SnCdCu2STe3 (Cm) | PBEsol | volume: 27.0 Å³/atom
Al3Ta2 (P4/m) | optB88-vdW | volume: 16.4 Å³/atom
ordered As2Se1.5Te1.5 (Cm), under biaxial strain of -2% in the (100) plane | PET-OMAD-S+D3(BJ) (machine-learned potential) | volume: 23.0 Å³/atom
In3PSb2 (I-4m2) | r2SCAN | volume: 31.8 Å³/atom
AlScIn2N4 (P2/m) | r2SCAN | volume: 11.3 Å³/atom
infinite-layer CuSrO2, uniaxial [110] strain of +3.6% | r2SCAN | volume: 13.4 Å³/atom
AuSrO2 (C2/m) | r2SCAN | volume: 15.8 Å³/atom
Ge4SSeTe2 (R3m) | PBEsol | volume: 23.3 Å³/atom
GaZn2AgBa (Imm2), at a pressure of 4 GPa | PBEsol | volume: 20.5 Å³/atom
ordered Cs1.5K0.5AuAs0.5P0.5 (Pm) | LDA | volume: 31.2 Å³/atom
SnZrScC (P-3m1) | r2SCAN-L | volume: 18.2 Å³/atom
WO3 (tungsten(VI) oxide) (P-421m) | r2SCAN | volume: 13.9 Å³/atom; vs measured: WO3 (P21/c): volume 13.24 Å³/atom (diffraction)
BiNaSe2 (R-3m) | HSE06 | volume: 26.9 Å³/atom
BaLuPd2Ga2 (P-3m1) | r2SCAN | volume: 22.9 Å³/atom
BiLa2O2 (I4/mmm) | WC | volume: 22.9 Å³/atom
SnZr2 (I4/mcm) | HSE06 | volume: 22.7 Å³/atom